Computed values

rev-vdW-DF2 predicts that monoclinic MoWS2Se2 [Pm] ((001) in-plane biaxial strain of -3%) (remark: doubtful) has an electron band mass of 0.47 m0. r²SCAN predicts that monoclinic ordered Ge0.5Si4.5C [Cm] ((010) in-plane biaxial strain of -3%) has a longest C bond length in the first coordination shell of 2.070 Å and a (010) out-of-plane strain of 1.869 %. HSE06@PBE predicts that cubic AlLaO3 [Pm-3m] (ε = +3% along [110], all other strain components zero) has a calculated Eg (direct) of 5.040 eV. In experiments on unstrained AlLaO3 (R-3c), the band gap is 5.6 eV (single crystal, optical measurement). HSE06 gives orthorhombic Sc2LuN3 [Immm] (uniaxially strained by +2.4% along [001]) a calculated bandgap energy of 0.87 eV. vdW-DF-cx predicts that trigonal VSSe [P3m1] ((0001) in-plane biaxial strain of +2%) has a magnetization M of 0.26 μ_B/atom. r²SCAN+SOC predicts that trigonal InBNSb [P3m1] ((0001) in-plane biaxial strain of +1.2%) has a density of states N(E) averaged over approximately EF ± 0.2 eV of 0.112 states/eV per atom. GGA-PBE predicts that orthorhombic Cd2SnSeTe2 [Imm2] has an E_f of -0.34 eV atom⁻¹. RPBE gives 3C-SiC [F-43m] (+2.4% uniaxial strain along [001], other dimensions held) an elastic strain energy of 6.958 meV/atom and a uniaxial normal stress (compression negative) of 8.883 GPa. TPSS gives PbNbO3 [Pm-3m] a density of states N(E) averaged over approximately EF ± 0.2 eV of 0.401 states/eV per atom. SevenNet-l3i5+D3(BJ) (machine-learned potential) predicts that trigonal ordered Ga0.5Al0.5N [P3m1] has an E_f of -1.07 eV atom⁻¹. GGA-PBE predicts that tetragonal Co3Rh3WMo [P-4m2] has a density of states N(E) averaged over approximately EF ± 0.2 eV of 0.816 states/eV per atom, a spin polarization ratio near the Fermi energy of -0.84 % and a maximum local spin moment of 0.659 μB. PBE+D3 gives hexagonal Zn3PAs [P-6m2] a V/N of 20.0 Å³ per atom. GGA-PBE gives Ti5Nb [Pmmm] (-2.4% biaxial strain in the (010) plane) (remark: doubtful) an elastic strain energy of 2.192 meV/atom. LDA (VWN) predicts that MgSiNSb [P3m1] (-2% uniaxial strain along [0001]) has a calculated bandgap energy of 0.24 eV. MACE-MPA-0 (machine-learned potential) gives tetragonal NbTiBa2O6 [P4/mmm] (pressure: 10 GPa) a V/N of 13.0 Å³ per atom. HSE06@PBE predicts that hexagonal Sn3Zn2O8 [P63mc] has a calculated Eg (direct) of 3.285 eV.